Simulation summary

[PBEsol] Na2GeN2 [I4/mmm], -1.5% biaxial strain in the (100) plane: calculated smallest direct gap = 0.573 eV
[PET-OMat-S (machine-learned potential)] rhombohedral NaLuS2 [No. 166]: volume = 22 Å^3/atom; vs experimental value: volume = 21.49 Å³/atom (293 K, diffraction)
[PBEsol] ilmenite-type CaSnO3, -1% uniaxial strain along [11-20] (remark: without LO-TO splitting): maximum zone-center phonon frequency (no LO-TO splitting) = 604 1/cm
[r2SCAN] tetragonal GaAl2PAs2 [No. 119], +2% uniaxial strain along [001]: lowest zone-center optical phonon frequency (negative if imaginary) = 88.34 1/cm, directionally averaged lattice thermal conductivity κL at 300 K = 35.13 W/m-K, phonon thermal conductivity κph in the plane normal to c at 300 K = 38.99 W/m-K, directionally averaged lattice thermal conductivity at 300 K without isotope scattering = 35.66 W/m-K